Compound  Space group  Case  Theory  Remark  Computed energy gap [eV]  experimental value
post-perovskite MgGeO3  Cmcm  (110) surface, 8.1 Å film  r²SCAN  -  2.61  bulk MgGeO3 (Pbca): optical gap = 5.68 eV (polycrystal, 295 K, diffuse reflectance)
Au4MnY  #123  (110) facet, slab thickness = 5.0 Å  PBEsol+DMFT  -  0.00  -
Sr2NiCu3Si2  P3m1  (11-20) surface, 8.1 Å film  HSE03  -  0.00  -
Bi3Cd2Sr4Sb  #8  -  r²SCAN  -  0.52  -
YbLaSe3  #63  -  HSEsol  4f levels left out  1.10  -
Ti6Al2PN  C2/m  -  HSE06  -  0.00  -
Al4Ni4CoTi  #8  -  HISS  -  0.00  -
Ca5Se4Te  I4/m  -  HSE12+SOC  -  2.92  -
SnPb4SSe4  #160  (11-20) facet, slab thickness = 8.5 Å  TASK  -  1.89  -
PtIr2Sc4  #166  -  r2SCAN-L  -  0.00  -
CrSr2N3  #2  (001) facet, slab thickness = 6.0 Å  HISS  -  2.90  -
Cu2NiSc3  #65  (010) facet, slab thickness = 6.7 Å  HSE06  -  0.00  -
RhScLaSi2  #119  (100) facet, slab thickness = 4.2 Å  HSE06  -  0.00  -
Al2AuRh2MnTi2  #115  -  HSE06  -  0.00  -
WInO4  Cmmm  (010) surface, 3.5 Å film  HSE06  -  0.00  -
WTa5C6  #12  -  r²SCAN  -  0.00  -
NaNpCO5  Pmn21  -  HISS  -  5.69  -
AlZnNi4Zr2  #164  (10-10) facet, slab thickness = 10.5 Å  MS-B86bl  -  0.00  -
PtCo5Ni6  #6  -  HSE06  -  0.00  -
InCd2AgSe4  #42  -  AM05  -  0.32  -
AlYN2  #33  -  HSE06  -  3.53  -
RhIrP4  #7  -  LDA  -  0.61  -
orthorhombic perovskite yttrium indate  -  (001) facet, slab thickness = 5.5 Å  r2SCAN+D3(BJ)  -  2.48  bulk YInO3 (P63cm): band gap = 3.8 eV (powder, diffuse reflectance edge)
Al4Ni2RhIr  #166  (11-20) facet, slab thickness = 4.2 Å  PBEsol  -  0.00  -
ordered Ba0.5Sr0.25Ca0.25  #160  (11-20) facet, slab thickness = 6.2 Å  HSE06  -  0.00  -
AgPd2Sc4  -  (0001) thin film, ≈15-Å-thick layer with the outermost Sc substituted by Lu, indices in the ordered crystal's lattice basis  PBEsol  -  0.00  -
SnNiRhLaAs  #129  (100) facet, slab thickness = 6.4 Å  PBEsol+DMFT  -  0.00  -
HfSe3 (hafnium triselenide)  #11  -  mBEEF  -  0.71  optical gap = 1.02 eV (ZrSe3 type, diffuse reflectance spectroscopy)
CaV2Ga4  I4/mmm  (101) surface, 8.1 Å film  HISS  -  0.00  -
MoVNb2  #216  (110) facet, slab thickness = 4.5 Å  HSE06  -  0.00  -
γ-CsPbI3  Pnma  -  r2SCAN0  -  4.10  -
Cs2Cu2Cd2SeS3  Cm  -  PBEsol  -  1.94  -